{"formula": "ordered Mo0.5W0.5N", "sg": "P-6m2", "case": "+2% biaxial strain in the (0001) plane", "xc": "PBEsol", "average DOS within approximately ±0.2 eV of the Fermi level [states/eV per atom]": 0.537, "strain energy Es [meV/atom]": 16.48, "mean in-plane stress (negative in compression) [GPa]": 12.75}
{"formula": "cobalt", "sg": "Fm-3m", "xc": "r2SCAN", "average DOS within approximately ±0.2 eV of the Fermi level [states/eV per atom]": 0.657, "average vF [10⁵ m/s]": 5.435, "spin polarization near the Fermi level [%]": -60.49, "maximum local spin moment [Bohr magnetons]": 1.964, "experiment": "Co (cubic close-packed (fcc), nanocrystalline, Fm-3m): ordered moment = 1.8 μB (film, 21.6 nm, for Co, 300 K, SQUID magnetometry)"}
{"formula": "NaCl-type tin monophosphide", "xc": "SCAN", "average DOS within approximately ±0.2 eV of the Fermi level [states/eV per atom]": 0.317, "average vF [10⁵ m/s]": 14.06}
{"formula": "CoNiGeSi", "sg": "P21/m", "xc": "PBE", "average DOS within approximately ±0.2 eV of the Fermi level [states/eV per atom]": 0.379}
{"formula": "Pb2NbSnO6", "sg": "P4/mmm", "xc": "vdW-DF-C09", "average DOS within approximately ±0.2 eV of the Fermi level [states/eV per atom]": 0.298}
{"formula": "cadmium oxide", "sg": "P4/nmm", "xc": "LDA", "remark": "doubtful", "average DOS within approximately ±0.2 eV of the Fermi level [states/eV per atom]": 0.137}
{"formula": "HfWN2", "sg": "P3m1", "xc": "PBEsol", "average DOS within approximately ±0.2 eV of the Fermi level [states/eV per atom]": 0.265, "average vF [10⁵ m/s]": 2.315}
{"formula": "ordered VS0.5Se1.5", "sg": "P3m1", "xc": "LDA", "average DOS within approximately ±0.2 eV of the Fermi level [states/eV per atom]": 0.791, "spin polarization near the Fermi level [%]": -14.92, "maximum local spin moment [Bohr magnetons]": 0.484}
{"formula": "YNiC2", "sg": "Amm2", "case": "-1% biaxial strain in the (001) plane", "xc": "LDA", "average DOS within approximately ±0.2 eV of the Fermi level [states/eV per atom]": 0.329, "average vF [10⁵ m/s]": 3.451, "strain energy Es [meV/atom]": 2.441, "mean in-plane stress (negative in compression) [GPa]": -3.176}
{"formula": "Ti2TaW3", "sg": "P3m1", "xc": "rVV10", "average DOS within approximately ±0.2 eV of the Fermi level [states/eV per atom]": 1.109}
{"formula": "SnGeSi", "sg": "P3m1", "case": "-3% uniaxial strain along [11-20]", "xc": "PBEsol", "average DOS within approximately ±0.2 eV of the Fermi level [states/eV per atom]": 0.058, "strain energy Es [meV/atom]": 7.167, "σ (uniaxial, tension positive) [GPa]": -2.972}
{"formula": "ordered TiSi0.5Ge1.5", "sg": "P3m1", "xc": "LDA", "average DOS within approximately ±0.2 eV of the Fermi level [states/eV per atom]": 0.453}
{"formula": "Li4NbO4", "sg": "I4/m", "case": "+2% biaxial strain in the (001) plane", "xc": "PBEsol", "average DOS within approximately ±0.2 eV of the Fermi level [states/eV per atom]": 0.029, "strain energy Es [meV/atom]": 3.236, "mean in-plane stress (negative in compression) [GPa]": 2.845}
{"formula": "CuBe4P3", "sg": "P-6m2", "case": "at 1 GPa", "xc": "r2SCAN", "average DOS within approximately ±0.2 eV of the Fermi level [states/eV per atom]": 0.337}
{"formula": "AuGaPAs", "sg": "Pmm2", "xc": "PBEsol", "average DOS within approximately ±0.2 eV of the Fermi level [states/eV per atom]": 0.352, "average vF [10⁵ m/s]": 6.915, "arithmetic mean of the Voigt and Reuss shear moduli [GPa]": 21.93, "polycrystalline Young's modulus (Hill) [GPa]": 60.39, "Poisson's ratio (Hill)": 0.377, "longitudinal wave speed cL in a polycrystal [km s⁻¹]": 3.934}
{"formula": "Sr2NbTiO6", "sg": "P4/mmm", "xc": "TPSS", "average DOS within approximately ±0.2 eV of the Fermi level [states/eV per atom]": 0.213}